Crystal  Space group  Case  expt.  Method  Remark  Result
Co2PtNiSi4  Pm  at 6 GPa  -  WC  -  electronic density of states near the Fermi level (within about 0.2 eV) 0.289 states/eV per atom
HfSnSe2Te2  Pm  ε_biax = +2.4% in the (100) plane  -  r2SCAN+D3(BJ)  doubtful  strain energy 10.55 meV atom⁻¹
indium monosulfide  -  2D form  -  HSE06@PBE  -  ionization potential (IP) 6.86 eV
Ga2PSb  P3m1  -  -  PBEsol+D3(BJ)  -  electronic density of states near the Fermi level (within about 0.2 eV) 0.060 states/eV per atom
IrAg  P-6m2  using the CoAg cell parameters  -  revPBE  -  net magnetization 0.00 Bohr magnetons per atom
TaW2Mo2C5  P-6m2  -  -  PET-OMat-S (machine-learned potential)  -  G_H 222.8 GPa; polycrystalline Young's modulus (Hill) 549.4 GPa; highest Gamma-point phonon wavenumber of the calculated cell 735.5 cm-1; total energy minus that of the P3m1 configuration in which 7% of pairs are unlike -0.191 meV atom⁻¹; Hill-averaged Poisson ratio 0.233; polycrystalline P-wave velocity 7.175 km/s
tetragonal barium titanate  -  +2.4% (100) biaxial strain, out-of-plane dimension fixed  BaTiO3 (P4mm): band gap 3.3 eV (n-type)  r2SCAN+D3(BJ)  -  calculated energy band gap 2.18 eV
Ti3W3Al2C4  P3m1  -  -  PET-OMat-S (machine-learned potential)  -  enthalpy of formation -0.43 eV atom⁻¹
lanthanum oxyselenide  P-3m1  -  -  DFT (r2SCAN)  -  calculated energy band gap 2.76 eV
SiHfCN  P4/mmm  -  -  MACE-MPA-0 (machine-learned potential)  -  frequency of the lowest Γ-point optical mode (negative values denote imaginary frequencies) -378.9 cm-1
AuAg9In2  P4/mmm  -  -  MACE-MPA-0 (machine-learned potential)  -  enthalpy of formation -0.05 eV atom⁻¹
TiSnS2Se2  P3m1  ε_biax = -3% in the (0001) plane  -  PBE+D3(BJ)  -  strain energy 18.30 meV atom⁻¹; average in-plane stress (tensile positive) -4.567 GPa
Ti2P  P-62m  -  -  DFT (PBE)  -  average volume per atom 14.8 Å^3/atom
szomolnokite (H2FeSO5)  -  -  -  DFT (PBEsol)  not the ground state  maximum local spin moment 3.503 Bohr magnetons
platinum diselenide  -  2D form  -  DFT (PBEsol)  -  conduction band minimum below the vacuum level 4.37 eV
rubidium fluoride  P6_3/mmc  -  RbF (Fm-3m): refractive index 1.394 (at 750 nm); RbF (NaCl type, Fm-3m): electronic permittivity 1.9 (infrared reflectivity oscillator fit)  DFT (PBE)  -  frequency of the lowest Γ-point optical mode (negative values denote imaginary frequencies) 59.90 cm-1; orientationally averaged electronic relative permittivity ε_r,∞ 1.860; static refractive index n(0) averaged over directions 1.364; birefringence Δn (n_e − n_o) 0.018
Ga2AlBN4  Cm  -  -  hybrid DFT (HSE06)  -  calculated energy band gap 3.11 eV
ScAlN2  P4/mmm  under 3 GPa  -  GW (G₀W₀@PBE)  -  calculated energy band gap 1.73 eV
V2Sn3S8Se2  P3m1  -  -  DFT (PBEsol)  -  calculated energy band gap 0.00 eV
ScTaReZn  F-43m  -  -  DFT (PBE)  -  electronic density of states near the Fermi level (within about 0.2 eV) 0.633 states/eV per atom; ⟨v_F⟩ 3.350 10⁵ m/s
NaCl-type silver chloride  -  ε_biax = +1% in the (001) plane  unstrained AgCl (Fm-3m): volume 21.33 Å³/atom (diffraction)  PET-MAD-S 1.6 (machine-learned potential)  -  average volume per atom 21.6 Å^3/atom
Ga3AlP2As2  I2_12_12_1  -  -  DFT (PBEsol)  -  average volume per atom 21.8 Å^3/atom
YSc2InN4  R3m  ε_biax = -2.4% in the (0001) plane  -  DFT (r2SCAN)  -  hole effective mass (harmonic mean over directions) 0.420 mₑ
rock-salt LaS  Fm-3m  -  -  PET-MAD-S 1.6 (machine-learned potential)  without LO-TO splitting  ω_max(Γ) 236 cm-1
Rb2CaH2Cl2  P4/mmm  -  -  DFT (LDA)  -  enthalpy of formation -1.54 eV atom⁻¹
BaSb2Te4  -  2D form  -  DFT (r2SCAN)  -  m_e* 0.13 mₑ
WMoSe4  P-3m1  under 3 GPa  -  rev-vdW-DF2  -  m_e* 0.50 mₑ
Cu3In2AlO6  P-3m1  -  -  SevenNet-l3i5 (machine-learned potential)  -  second-order elastic constant C44 25.42 GPa; Hill-averaged Poisson ratio 0.368; polycrystalline P-wave velocity 5.809 km/s; S-wave velocity of the polycrystalline material 2.654 km/s; Debye temperature from elastic constants 380.5 K
CsNaCl2  R-3m  -  -  DFT (PBE)  without LO-TO splitting  ω_max(Γ) 154 cm-1
HfWO5  Pm  ε_biax = +3% in the (100) plane  -  DFT (PBE)  doubtful  strain energy 15.10 meV atom⁻¹
PZT 50/50  Cm  -  -  DFT (r2SCAN)  -  Debye temperature from elastic constants 315.5 K
Ga5ScN6  R3  -  -  MACE-MPA-0 (machine-learned potential)  -  second-order elastic constant C44 73.07 GPa; Hill-averaged Poisson ratio 0.263; polycrystalline P-wave velocity 6.897 km/s; S-wave velocity of the polycrystalline material 3.913 km/s; Debye temperature from elastic constants 565.6 K